Computed values

Experiment gives Mg0.25Zn0.75O (alloy, wurtzite, P63mc) a band gap of 3.8 eV (film, 300 K, optical absorption). HSE06@PBE gives ordered Mg0.25Zn0.75O (Cc, No. 9) a computed VBM–CBM gap of 3.14 eV.
Measurements on unstrained CeMg (Pm-3m) find a volume of 29.61 Å³/atom (diffraction). DFT (PBE) predicts that CeMg intermetallic (Pm-3m, No. 221) (+2.4% uniaxial strain along [001]) has an average volume per atom of 29.8 Å³ per atom.
SCAN gives Mn6Pt5Ni intermetallic (Pmmm, No. 47) a magnetization M of 2.29 μ_B/atom.
PBE+D3(BJ) predicts that GaB3N2P2 (Imm2, No. 44) has a largest N–ligand distance in the first coordination shell of 1.652 Å.
TPSS predicts that ordered Hf0.5Zr0.5O2 (P-4m2, No. 115) has an average volume per atom of 11.2 Å³ per atom.
DFT (PBEsol) predicts that Hf4AuAgAl6 intermetallic (C2/m, No. 12) (+1% biaxial strain in the (001) plane) (remark: doubtful: the average over energy may be far from the value at the Fermi level itself, and can even change the other way) has a D(E) averaged from about 0.4 eV below to about 0.4 eV above EF of 0.657 states/eV per atom.
HSE06 hybrid DFT predicts that a 2D slab of Sb2S3 has an ionization potential of 6.28 eV.
DFT (PBEsol) gives NiAu2O4 (nickel gold oxide) (I41/a, No. 88) (remark: doubtful) a D(E) averaged from about 0.4 eV below to about 0.4 eV above EF of 0.413 states/eV per atom.